compound  symmetry  method  remark  result  experimental value
RbFeZnAs2  P42/mmc  r2SCAN+rVV10  -  ρ 5.10 g/cm3; E_compound − E_competing phases -24 meV per atom; E_coh 3.14 eV atom⁻¹  -
Mg2TlBr6  No. 2  DFT-HSE06  -  calculated lowest direct bandgap 2.31 eV  -
ThAgSi  P-6m2  DFT-r2SCAN  the magnetic order is undecided  highest magnetic moment on any atom 0.11 μB; saturation magnetisation μ_0M_s 0.06 T; absolute spin polarisation at the Fermi level 27 %; lowest energy among non-FM spin configurations, referenced to FM 3 meV per magnetic atom  -
PtEuGe  No. 198  DFT-r2SCAN  -  volume per atom 23.2 A^3/atom  volume 23.43 Å³/atom (diffraction)
K3CoF6  I4/m  r2SCAN+U  the magnetic order is undecided  net magnetic moment μ 0.00 μ_B/atom  -
ordered K0.5Na0.5AuO2  No. 38  DFT-HSE06  -  calculated lowest direct bandgap 3.04 eV  -
PbSe  No. 146  DFT-HSE06  -  calculated band gap 1.10 eV  PbSe (Fm-3m): band gap 0.27 eV (powder, diffuse reflectance)
RbIn(CO3)2  R-3m  r2SCAN+rVV10  -  ρ 3.98 g/cm3; E_coh 5.34 eV atom⁻¹  -
spinel Co3O4  -  DFT-r2SCAN  -  G 90 GPa; Young's modulus 238 GPa  shear modulus 83.7 GPa (polycrystal, 295 K, resonant ultrasound spectroscopy), Young's modulus 219 GPa (polycrystal, 295 K, resonant ultrasound spectroscopy)
ScRuZn2  Fm-3m  DFT-r2SCAN  -  net magnetic moment μ 0.00 μ_B/atom  -
Nb3Ba2KO10  No. 38  DFT-r2SCAN  -  volume per atom 14.6 A^3/atom  -
ScMn3B2  P6/mmm  DFT-r2SCAN  -  enthalpy of formation -0.36 eV atom⁻¹  -
ErRuSn  Imm2  DFT-PBE  -  volume per atom 20.8 A^3/atom  -
MnCuKF6  No. 49  a study of an altermagnet's splitting in HSE06 (with r2SCAN's k-mesh correction)  -  mean AM spin splitting at the HSE06 level 0.099 eV  -
MnNi2Cl6  No. 58  r2SCAN+U+rVV10  -  volume per atom 19.9 A^3/atom  -
LiVF5  C2/c  r2SCAN+U  the magnetic order is undecided  highest magnetic moment on any atom 0.77 μB; saturation magnetisation μ_0M_s 0.14 T; lowest energy among non-FM spin configurations, referenced to FM 0.0 meV per magnetic atom  -